Computed values

When ordered W$_{0.5}$Mo$_{0.5}$ (Cmmm, no. 65) (+1.5% (010) biaxial strain) is calculated with DFT (PBE) (remark: without LO-TO splitting), the ω$_{max}$(Γ) is 234 1/cm.
We ran DFT (PBE) on ordered InP$_{0.75}$Sb$_{0.25}$ (Amm2, no. 38) (remark: without LO-TO splitting) and found that its ω$_{max}$(Γ) is 291 1/cm.
Measurements on unstrained Se (trigonal, P3121) find a highest zone-centre phonon of 233 cm⁻¹ (vibrational spectroscopy). We ran PBE+D3(BJ) on Se (P3121) (+2.4% biaxial strain in the (0001) plane) (remark: without LO-TO splitting) and found that its ω$_{max}$(Γ) is 208 1/cm.
As measured, Sn (diamond cubic (alpha-Sn), Fd-3m) has a highest zone-centre phonon of 198 cm⁻¹ (film, 300 K, Raman spectroscopy). We ran DFT (PBE) on diamond cubic tin (remark: without LO-TO splitting) and found that its ω$_{max}$(Γ) is 176 1/cm.
We ran DFT (PBEsol) on BaHf$_{2}$O$_{6}$Sn (P4/mmm, no. 123) (remark: without LO-TO splitting) and found that its ω$_{max}$(Γ) is 805 1/cm.
When CdHgSSe (R3m) (+2.4% uniaxial strain along [0001]) is calculated with PET-OMAD-S (machine-learned potential) (remark: without LO-TO splitting), the ω$_{max}$(Γ) is 248 1/cm.
When AlN$_{6}$Sc$_{4}$Y (C2/m, no. 12) is calculated with DFT (PBE) (remark: without LO-TO splitting), the ω$_{max}$(Γ) is 673 1/cm.
When Lu2GaAlO6 (R3) is calculated with PBE+D3 (remark: without LO-TO splitting), the ω$_{max}$(Γ) is 684 1/cm.
Measurements on In0.5Ga0.5P (alloy, F-43m) find a highest zone-centre phonon of 372 cm⁻¹ (infrared transmission). We ran DFT (PBEsol) on ordered In$_{0.5}$Ga$_{0.5}$P (P3m1, no. 156) (remark: without LO-TO splitting) and found that its ω$_{max}$(Γ) is 352 1/cm.
When HfMoSi$_{4}$Ti$_{2}$ (Pmmm, no. 47) is calculated with PET-OMAD-S (machine-learned potential) (remark: without LO-TO splitting), the ω$_{max}$(Γ) is 388 1/cm.
We ran DFT-LDA on a nanosheet of tantalum disulfide (strained +3.2% along both in-plane axes) (remark: without LO-TO splitting) and found that its ω$_{max}$(Γ) is 362 1/cm.
When Al$_{2}$FeLa$_{3}$O$_{9}$ (P4/mmm, no. 123) is calculated with MACE-MPA-0 (machine-learned potential) (remark: without LO-TO splitting), the ω$_{max}$(Γ) is 655 1/cm.
We ran SevenNet-0 (machine-learned potential) on PPbSY (P4/mmm, no. 123) (-1.2% (001) biaxial strain) (remark: without LO-TO splitting) and found that its ω$_{max}$(Γ) is 212 1/cm.
We ran DFT (PBE) on BGaNP (P3m1, no. 156) (under an applied pressure of 10 GPa) (remark: without LO-TO splitting) and found that its ω$_{max}$(Γ) is 913 1/cm.
We ran PET-OMAD-S (machine-learned potential) on Ir$_{2}$MgO$_{4}$ (Fd$\bar{3}$m, no. 227) (+3% (001) biaxial strain) (remark: without LO-TO splitting) and found that its ω$_{max}$(Γ) is 578 1/cm.
When titanium orthosilicate (I$\bar{4}$, no. 82) is calculated with DFT (PBEsol) (remark: without LO-TO splitting), the ω$_{max}$(Γ) is 1071 1/cm.
When Mg$_{3}$S$_{2}$Te (P3m1, no. 156) is calculated with PET-OMAD-S (machine-learned potential) (remark: without LO-TO splitting), the ω$_{max}$(Γ) is 366 1/cm.
As measured, unstrained InSb (zinc blende, F-43m) has a highest zone-centre phonon of 180 cm⁻¹ (Raman spectroscopy). When wurtzite indium antimonide (P6$_{3}$mc, no. 186) (-0.5% (11$\bar{2}$0) biaxial strain) is calculated with DFT (PBE) (remark: without LO-TO splitting), the ω$_{max}$(Γ) is 167 1/cm.
We ran DFT (PBEsol) on orthorhombic platinum silicide (-1% (001) biaxial strain) (remark: without LO-TO splitting) and found that its ω$_{max}$(Γ) is 408 1/cm.
When AlAs (zinc blende, F-43m) is measured, the highest zone-centre phonon is 363 cm⁻¹ (Raman). When WZ aluminum arsenide is calculated with PBEsol+D3(BJ) (remark: without LO-TO splitting), the ω$_{max}$(Γ) is 370 1/cm.
When tetranickel nitride (P$\bar{4}$3m, no. 215) is calculated with PET-OMat-S (machine-learned potential) (remark: without LO-TO splitting), the ω$_{max}$(Γ) is 679 1/cm.
We ran DFT-LDA on HfO$_{4}$Sn (Cmmm, no. 65) (under uniaxial strain of -0.5% in the [010] direction) (remark: without LO-TO splitting) and found that its ω$_{max}$(Γ) is 785 1/cm.
When ordered Si$_{0.1875}$Ge$_{0.8125}$ (P3m1, no. 156) is calculated with GFN1-xTB (tight binding) (remark: without LO-TO splitting), the ω$_{max}$(Γ) is 320 1/cm.
We ran PBE+D3(BJ) on zirconium tetrachloride (P2/c, no. 13) (+1.5% (010) biaxial strain) (remark: without LO-TO splitting) and found that its ω$_{max}$(Γ) is 394 1/cm.